{"formula": "BaMg2Bi2", "sg": "I4/mmm", "case": "(101)-oriented surface, 4.4 Å slab", "xc": "HSE06", "calculated min. direct gap [eV]": 1.129}
{"formula": "TiNi2Al5", "sg": "I4/mmm", "case": "neutral He interstitial defect, 32-site supercell", "xc": "r2SCAN+rVV10", "average DOS within approximately ±0.4 eV of the Fermi level [states/eV per atom]": 0.329}
{"formula": "beta-MgMoO4", "sg": "C2/m", "case": "Ge-for-O substitution (site 2 of 5), site fraction 1/32", "xc": "PBEsol+DMFT", "maximum PM-phase persistent d-shell moment [μB]": 0.910, "max. d-shell μ_inst [μB]": 1.728}
{"formula": "NiCuC4N4", "case": "neutral C vacancy in a sheet, 20-site supercell", "xc": "PBEsol", "net magnetic moment of the simulation cell (spin only) [μB]": 2, "highest spin moment of any atom [μB]": 0.617}
{"formula": "Y3Sc2AlN6", "sg": "C2/m", "xc": "PET-OMat-S (machine-learned potential)", "lowest ω_opt(Γ) (< 0 if imaginary) [cm^-1]": 92.25}
{"formula": "Fe2Co2Pd", "case": "(101)-oriented slab, slab thickness of about 11 Å, indexed in the ordered cell, Co atoms nearest the surface replaced with Pt", "xc": "PBEsol", "average nearest-neighbor distance [Å]": 2.420, "geometric thickness (center to center of the outermost atoms) [Å]": 10.77, "nearest-neighbor distance between a substituted site and the rest of the film [Å]": 2.489}
{"formula": "Rb2LiRhBr6", "sg": "P-3m1", "case": "(11-20) surface, 7.3 Å film", "xc": "HSE06", "average nearest-neighbor distance [Å]": 2.678, "film thickness (nucleus to nucleus) [Å]": 6.838, "shortest interatomic contact [Å]": 2.473}
{"formula": "Lu2Ge2O7", "sg": "C2/m", "xc": "PBEsol", "remark": "doubtful", "directionally averaged hole effective mass (harmonic mean) [m₀]": 2.646}
{"formula": "MgSbSe2I", "sg": "C2/m", "case": "(010) surface, 4.0 Å film", "xc": "r2SCAN", "surface energy σ [J/m^2]": 0.22}
{"formula": "Tl2ZnSiTe4", "sg": "I-42m", "case": "(100)-oriented surface, 12.5 Å slab", "xc": "PET-OMat-S (machine-learned potential)", "surface energy σ [J/m^2]": 0.11}
{"formula": "Ca2NbN3", "sg": "C2/c", "case": "(001) surface, 10.5 Å film", "xc": "HSE06", "electron affinity χ [eV]": 1.52}
{"formula": "Fe4Ge", "sg": "I4/m", "case": "(110)-oriented surface, 4.4 Å slab", "xc": "PBEsol", "work function φ [eV]": 4.37}
{"formula": "ScIn2AlN4", "sg": "I-4", "case": "(100)-oriented surface, 4.8 Å slab", "xc": "MS0", "valence band maximum below the vacuum level [eV]": 4.29}
{"formula": "Na6OTe2", "sg": "P-3m1", "case": "(10-10) surface, 17.6 Å film", "xc": "MS0", "electron affinity χ [eV]": 2.89}
{"formula": "GeNO2", "sg": "Pm", "case": "neutral N vacancy (site 1 of 2), 32-site supercell", "xc": "rVV10", "net magnetic moment of the simulation cell (spin only) [μB]": 3, "highest spin moment of any atom [μB]": 2.751}
{"formula": "Ca2RhIn8", "sg": "P4/mmm", "case": "neutral In vacancy (site 3 of 3), 33-site supercell", "xc": "r2SCAN+D3(BJ)-ATM", "average DOS within approximately ±0.4 eV of the Fermi level [states/eV per atom]": 0.390}
{"formula": "GaAl3Sb4", "sg": "Amm2", "case": "neutral Sb vacancy (next to 2 Al and 2 Ga), 32-site supercell, all Δμ = 0 relative to the elemental phases", "xc": "LAK", "remark": "doubtful: it includes the strain energy of another functional's geometry", "formation energy E_f [eV]": 3.44}
{"formula": "AgCd2GaO4", "sg": "I-42m", "xc": "SevenNet-l3i5 (machine-learned potential)", "remark": "without LO-TO splitting", "highest phonon wavenumber at q = 0 (without LO–TO splitting) [cm^-1]": 594}
{"formula": "UCoP2", "sg": "P4/nmm", "case": "(100)-oriented surface, 5.5 Å slab", "xc": "PBEsol", "surface energy σ [J/m^2]": 1.90}
{"formula": "Mg5Zn4", "sg": "I4/mmm", "case": "(100) surface, 8.7 Å film", "xc": "HSEsol", "calculated energy gap [eV]": 0.00}
{"formula": "PrAgPb", "sg": "P63mc", "xc": "sX-LDA", "remark": "not the ground state", "average DOS within approximately ±0.2 eV of the Fermi level [states/eV per atom]": 0.157, "near-EF spin polarization [%]": 39.25, "highest spin moment of any atom [μB]": 1.936}
{"formula": "Cu4Hg2SiGeS4Se4", "sg": "P1", "xc": "MACE-MPA-0 (machine-learned potential)", "transverse wave speed cT in a polycrystalline solid [km s⁻¹]": 1.940, "θD from the mean sound velocity [K]": 231.8}
{"formula": "PbSb2O6-type MnSb2O6", "case": "Bi-for-Sb substitution, dopant: Bi, 16.7%", "xc": "GAM", "net magnetic moment of the simulation cell (spin only) [μB]": 15, "highest spin moment of any atom [μB]": 4.613}
{"formula": "NaMg2AlSe2S2", "sg": "Fmm2", "xc": "MACE-MPA-0 (machine-learned potential)", "G_VRH [GPa]": 14.07, "polycrystalline Young's modulus (Hill) [GPa]": 37.87, "maximum zone-centre phonon frequency ω_max of the modelled cell [cm^-1]": 405.2, "ΔH_mix relative to NaMg2AlS4 (I-42m) and NaMg2AlSe4 (I-42m) [meV/atom]": 10.53, "isotropic Poisson ratio (VRH)": 0.346, "longitudinal sound speed in the polycrystalline material [km s⁻¹]": 4.743}
{"formula": "Ni2GaSi", "sg": "P4/mmm", "xc": "LDA", "average DOS within approximately ±0.4 eV of the Fermi level [states/eV per atom]": 0.269}
{"formula": "Pt2AgZn2", "case": "(100)-oriented slab, slab thickness of about 7 Å, indexed in the ordered cell, Pt atoms nearest the surface replaced with Ni", "xc": "MVS", "average DOS within approximately ±0.2 eV of the Fermi level [states/eV per atom]": 0.404}
{"formula": "In5N4P", "sg": "R3m", "case": "(11-20)-oriented surface, 7.2 Å slab", "xc": "PBEsol", "electron affinity χ [eV]": 4.66}
{"formula": "CsCo3O6", "sg": "C2/m", "case": "(100)-oriented surface, 9.4 Å slab", "xc": "r2SCAN", "electron affinity χ [eV]": 5.46}
{"formula": "SrPb2Te3", "sg": "P-3m1", "xc": "HISS", "conduction-band effective mass [m₀]": 0.20}
{"formula": "In6Ga", "sg": "C2/m", "case": "neutral Ga vacancy, 28-atom cell, In-rich", "xc": "PBEsol", "remark": "doubtful", "formation energy E_f [eV]": 0.45}
{"formula": "Sb2Te3", "sg": "Fdd2", "xc": "LDA", "cell volume per atom [Å^3/atom]": 31.0, "measured": "Sb2Te3 (R-3m): volume = 31.24 Å³/atom (diffraction)"}
{"formula": "Na2WO4", "sg": "R-3", "xc": "r2SCAN", "formation energy per atom [eV/atom]": -2.29, "measured": "Na2WO4 (Fd-3m): formation enthalpy = -369 kcal/mol (298 K)"}